Simulation summary

cobalt platinum selenide CoPtSe4 (space group P2/m), atomically thin sheet, 2 layers by rVV10 -> calculated band gap 0.0 eV
intermetallic Ti2RuNiBi2 (space group I-42d) by GGA-PBEsol -> calculated band gap 0.3 eV
Sc5SbTe4 (space group I4/m) by HISS -> calculated band gap 0.0 eV
yttrium germanide Y2Ge3 (space group Immm), (0 0 1) surface plane, 8.3 Å film by r²SCAN+SOC -> calculated band gap 0.0 eV
PdZn5 (space group P-62m), (10-10) surface, 12.2 Å film by HSE -> calculated band gap 0.0 eV
tantalum niobium oxide Ta2NbO6 (space group P42/mnm), (1 0 1) surface plane, 8.6 Å film by HSE -> calculated band gap 0.7 eV
zirconium titanate (space group Pmma) by r²SCAN+rVV10 -> calculated band gap 2.3 eV; vs experiment: ZrTiO4 (alloy, Pbcn): band gap 3.65 eV (diffuse reflectance at room temperature)
intermetallic Mg2HfZn3 (space group P4/mmm), (1 1 0) surface plane, 8.9 Å film by HSE -> calculated band gap 0.0 eV
Au2Al, (001) film, about 11 Å thick, with Cu for the outermost Au by optPBE-vdW -> calculated band gap 0.0 eV
AuClTe2 (space group P1) by r²SCAN+D3(BJ) -> calculated band gap 0.0 eV
magnesium lead sulfide Mg2PbS3, (11-20) thin film, about 8 Å thick (on the ordered crystal's own axes), with Hg for the outermost Pb by HSE -> calculated band gap 1.6 eV
intermetallic Ru2CuAl3, (010) thin film, about 12 Å thick ({110} on the underlying cubic axes), with W for the outermost Ru by HSE -> calculated band gap 0.0 eV
intermetallic TiPt8 (space group I4/mmm), (1 0 0) surface plane, 4.1 Å film by PBEsol+DMFT -> calculated band gap 0.0 eV
tantalum nickel phosphide TaNi4P2 (space group P42/mnm), (0 0 1) surface plane, 7.0 Å film by GAM -> calculated band gap 0.0 eV
lead zirconium selenide PbZrSe3 (space group Pnma) by sX-LDA -> calculated band gap 1.3 eV
intermetallic Sr2Cu2Zn (space group Immm) by HISS -> calculated band gap 0.0 eV
lanthanum niobium silicide LaNbSi3 (space group P63/mmc), (11-20) surface plane, 9.3 Å film by HSE -> calculated band gap 0.0 eV
vanadium telluride VTe4 (space group P4/mcc), (1 0 0) surface plane, 12.7 Å film by HISS+SOC -> calculated band gap 0.0 eV
InGaAs2 (space group I-42d), (110) surface, 10.4 Å film by HSE -> calculated band gap 1.4 eV; vs experiment: Ga0.5In0.5As (alloy): band gap 0.8 eV (polycrystal, 100 K, direct, n = 5e16 to 2.5e18 cm-3, photoconductivity)
Ba2In3Bi2 (space group C2/m), (100) surface, 5.8 Å film by r²SCAN -> calculated band gap 0.0 eV
nickel dioxide (space group P63mc), atomically thin sheet, 2 layers by r²SCAN+rVV10 -> calculated band gap 1.5 eV
Ti5In2Bi (space group I4/mmm), (100) surface, 4.2 Å film by HSE -> calculated band gap 0.0 eV
YRe4Si2 (space group P42/mnm) by HSE12s -> calculated band gap 0.0 eV
iron cobalt silicide FeCoSi (space group P-62m), (10-10) surface plane, 5.1 Å film by HISS -> calculated band gap 0.0 eV
Na2LiCoH6 (space group Fm-3m), (110) surface, 4.9 Å film by HSE -> calculated band gap 4.3 eV
GaGeN2Ti4 (space group P-6m2) by HSE -> calculated band gap 0.0 eV
magnesium rhodium silicide Mg5Rh6Si (space group Cmmm), (0 1 0) surface plane, 19.3 Å film by r²SCAN -> calculated band gap 0.0 eV
WPt5 (space group Cmmm), (100) surface, 7.8 Å film by HISS -> calculated band gap 0.0 eV
Al5PSbAs3 (space group Cm) by SCAN -> calculated band gap 1.0 eV
strontium rhodium arsenide SrRh2As2 (space group P21/c), (0 0 1) surface plane, 12.6 Å film by HSE -> calculated band gap 0.0 eV
BrF2KPb (space group Cmcm) by GGA-PBEsol -> calculated band gap 4.0 eV
KS4SiY (space group P21) by r²SCAN50 -> calculated band gap 6.6 eV